C6H8N2O2S2 (P21/c): calculated and measured properties

### Volume
| source | value | notes |
|---|---|---|
| r2SCAN+rVV10 | 9.89 Å³/atom | calculated |
| expt. | 10.59 Å³/atom | 298 K, diffraction |